rVV10 predicts that CsCl-type HgLi (under uniaxial strain of -1.5% in the [110] direction) has a volume of 19.0 Å3/atom. In the lab, unstrained HgLi (Pm-3m) shows a volume of 17.76 Å³/atom (diffraction).
PBE+D3(BJ) gives W2ZrS6 (space group P3m1) a volume of 18.5 Å3/atom.
rev-vdW-DF2 gives rhombohedral MgPbS₂ (space group R3m) a volume of 28.1 Å3/atom.
GGA-PBE gives orthorhombic ordered Zr₀.₅Ti₀.₅O₂ (space group Cmmm) a volume of 11.9 Å3/atom.
MACE-MPA-0 (machine-learned potential) gives monoclinic ordered Sn₀.₁₂₅Si₀.₈₇₅ (space group Cm) a volume of 22.2 Å3/atom.
r2SCAN+rVV10 predicts that CuAu-ordered GaP₀.₅As₀.₅ has a volume of 21.3 Å3/atom.
GGA-PBE gives PtPdSi (space group P3m1) a volume of 15.6 Å3/atom.
SevenNet-l3i5 (machine-learned potential) predicts that tetragonal strontium tin oxide (space group I4/mcm) ((100) plane strained biaxially by +3%) has a volume of 14.3 Å3/atom. As measured, unstrained SrSnO3 (Pnma) has a volume of 13.07 Å³/atom (diffraction).
GGA-PBEsol predicts that monoclinic CrO₂Pt (space group C2/m) has a volume of 10.7 Å3/atom.
GGA-PBE predicts that orthorhombic OSV (space group Cmmm) (8 GPa) has a volume of 12.7 Å3/atom.
r2SCAN+rVV10+SOC gives rhombohedral CdPbSeTe (space group R3m) a volume of 35.0 Å3/atom.
GGA-PBE gives rhombohedral AuGaOs₂Zn₄ (space group R3̄m) a volume of 14.6 Å3/atom.
SevenNet-0+D3(BJ) (machine-learned potential) gives stannite CdCu₂SiTe₄ (2 GPa) (remark: doubtful: it relaxed to a cell whose proportions differ from the given one's by over 8%) a volume of 26.1 Å3/atom.
PET-OMat-S (machine-learned potential) predicts that tetragonal CrN₃NbZr (space group I4mm) has a volume of 10.9 Å3/atom.
rVV10 predicts that tetragonal ordered Ge₀.₅Sn₀.₅O (space group P4mm) has a volume of 16.8 Å3/atom.
PBE+D3(BJ) gives monoclinic MoNbS₆W (space group Cm) ((100) plane strained biaxially by -1%) a volume of 17.3 Å3/atom.
SevenNet-l3i5 (machine-learned potential) predicts that PtCoB2 (space group Pmn21) has a volume of 9.6 Å3/atom.
AM05 predicts that monoclinic CrNbP₈ (space group C2) has a volume of 15.8 Å3/atom.
rev-vdW-DF2 gives hexagonal SeTeZr (space group P6̄m2) a volume of 27.8 Å3/atom.
rev-vdW-DF2 gives trigonal BiGaGe₂Te₅ (space group P3m1) a volume of 29.1 Å3/atom.
PET-OMat-S (machine-learned potential) gives tetragonal ordered Hf₀.₇₅Zr₀.₂₅O₂ (space group P4̄m2) ((001) plane strained biaxially by -1%) a volume of 11.1 Å3/atom.
GGA-PBE predicts that hexagonal CsMnI₃ (cesium manganese triiodide) (space group P6₃/mmc) has a volume of 42.3 Å3/atom. In experiments on it, the volume is 40.42 Å³/atom (diffraction).
revPBE predicts that tetragonal Cu₂Zn (space group I4/mmm) has a volume of 13.1 Å3/atom.
GGA-PBE predicts that tetragonal Mn₄Si₂Zr (space group P4₂/mnm) has a volume of 12.9 Å3/atom.